In experiments on bulk Bi2Te3 (R-3m), the smallest direct gap is 0.18 eV. PBE+D3(BJ) gives a two-dimensional structure of Bi2Te3 (bismuth telluride) (space group R-3m, rhombohedral) (3 ML) a calculated smallest direct gap of 0.462 eV. In the lab, Ti3Sn (Cmcm) shows a = 5.87, b = 10.37, c = 4.76 Å (93 K, powder X-ray diffraction, on the paper's own axes). In the lab, Ti3Sn (P63/mmc) shows a density of 6 g/cm³. GGA-PBEsol predicts that orthorhombic Ti3Sn has a lattice constant a of 5.690 Å, a lattice constant b of 10.38 Å, a lattice constant c of 4.688 Å, a density of 6.294 g/cm³, a mean distance to the nearest neighbour of 2.794 Å and a shortest distance between two atoms of 2.744 Å. LDA gives the (100) surface plane of LaAgOS (space group P4/nmm, tetragonal) (thickness t = 8.1 Å) (remark: doubtful: it includes the strain energy of another functional's geometry) a surface energy of 1.0 J/m². GGA-PBEsol predicts that a sheet of GaSe has an ionization energy of 5.9 eV.